[HSE06@PBE] spinel MgRh2O4 (space group Fd-3m), under uniaxial strain of -1% in the [001] direction (remark: doubtful: the step to a band edge, which was taken from another method's bands, may not hold here): calculated direct gap Eg,dir = 2.925 eV
[RPBE] Ta2Se5 (space group Cmmm): DOS near EF (about ±0.2 eV) = 0.592 states/eV per atom
[DFT-PBE] orthorhombic Fe-Ni compound FeNi2 (space group Cmmm), +1.5% (100) biaxial strain, out-of-plane dimension fixed: magnetization M = 1.36 Bohr magnetons per atom [experimental value: unstrained FeNi2 (alloy, Fm-3m): saturation moment per atom 1.444 μB (2 K, SQUID)]
[DFT-PBEsol] monoclinic Ag2Al2SeS3 (space group C2), biaxially strained by +1.5% in the (001) plane: electron effective mass m* = 0.19 m_0
[DFT-PBEsol] orthorhombic AlTaO4 (aluminum tantalum oxide) (space group Pbcn), biaxially strained by +0.5% in the (001) plane: calculated direct gap Eg,dir = 3.348 eV
[PW91] hexagonal LiPt3B (lithium platinum boride) (space group P6/mmm): atomic volume = 14.7 Å³/atom [experimental value: LiPt3B (P-62m): volume 13.63 Å³/atom (diffraction)]
[GFN1-xTB (tight binding)] α-Si3N4 (space group P31c), -2.4% uniaxial strain along [0001]: electron effective mass m* = 0.82 m_0 [experimental value: Si3N4 (amorphous): electron mass 0.5 m_e (film, approximate value)]
[HSE06@PBE] tetragonal In2GaAlP4 (indium gallium aluminum phosphide) (space group P-4m2), biaxially strained by -1% in the (001) plane: calculated direct gap Eg,dir = 2.099 eV
[DFT-PBE] rhombohedral Co-Pd-Ni compound Co3Pd2Ni2 (space group R3m): cell parameter a = 2.616 Å, lattice parameter c = 43.86 Å, crystal density = 9.719 g/cm^3, average nearest-neighbor distance ⟨dNN⟩ = 2.529 Å
[DFT (LDA)] Ti8CN3 (space group C222), at 8 GPa: atomic volume = 11.8 Å³/atom
[MACE-MPA-0 (machine-learned potential)] B2 TiZn: atomic volume = 15.5 Å³/atom
[DFT-PBEsol] monoclinic Sc2Te3 (scandium telluride) (space group C2/c), biaxially strained by +1% in the (001) plane (remark: doubtful): cell parameter a = 9.830 Å
[PET-OMAD-S (machine-learned potential)] rhombohedral SnGeSb2Te5 (space group R3m) (remark: doubtful: it includes the strain energy of another functional's geometry): formation energy = -0.14 eV/atom
[DFT-r2SCAN] rock-salt ScN (space group Fm-3m): average nearest-neighbor distance ⟨dNN⟩ = 2.254 Å, cell parameter a = 4.508 Å, mean Sc-site bond distance (CN = 6) = 2.254 Å [experimental value: a = 4.501 Å (rock-salt, relaxed)]
[LDA+SOC] cubic La-Tl compound La3Tl (space group Pm-3m), biaxially strained by +1% in the (001) plane: DOS near EF (about ±0.2 eV) = 1.367 states/eV per atom
[HSEsol] tetragonal Ag2ZnSnTe4 (silver zinc tin telluride) (space group I-42m), under uniaxial strain of -4.5% in the [001] direction: calculated direct gap Eg,dir = 0.232 eV
[DFT-PBE] cubic K2CuBiBr6 (potassium copper bismuth bromide) (space group Fm-3m), at p = 1 GPa: cell parameter a = 10.92 Å, crystal density = 4.231 g/cm^3, average nearest-neighbor distance ⟨dNN⟩ = 2.884 Å, minimum first-shell distance around Cu = 2.608 Å, largest Cu–ligand distance in the first coordination shell = 2.608 Å, volume strain εV = -3.562 %
[DFT-PBE] NaAuTe (space group P63/mmc), +0.5% uniaxial strain along [0001]: calculated electronic band gap = 0.00 eV
[vdW-DF] HgSiN2 (space group P-6m2): formation energy = 0.92 eV/atom
[LAK] trigonal Ti2WMoS8 (titanium tungsten molybdenum sulfide) (space group P3m1), under +3.6% shear between [1-100] and [11-20]: DOS near EF (about ±0.4 eV) = 0.132 states/eV per atom
[AM05] tetragonal Ba2YCu3O8 (barium yttrium copper oxide) (space group P4/mmm), biaxially strained by +1.5% in the (100) plane: DOS near EF (about ±0.4 eV) = 0.586 states/eV per atom
[DFT-PBE] orthorhombic NbW2Si6 (niobium tungsten silicide) (space group C222): crystal density = 8.332 g/cm^3, average nearest-neighbor distance ⟨dNN⟩ = 2.560 Å, cell parameter a = 4.710 Å, unit-cell parameter b = 8.100 Å, lattice parameter c = 6.573 Å, mean W-site bond distance (CN = 10) = 2.659 Å
[vdW-DF-cx] cubic LaNbO3 (lanthanum niobium oxide) (space group Pm-3m) (remark: without LO-TO splitting): ω_max(Γ) = 674 cm^-1
[WC] Mg2Pb (space group Fm-3m) (remark: doubtful): DOS near EF (about ±0.2 eV) = 0.086 states/eV per atom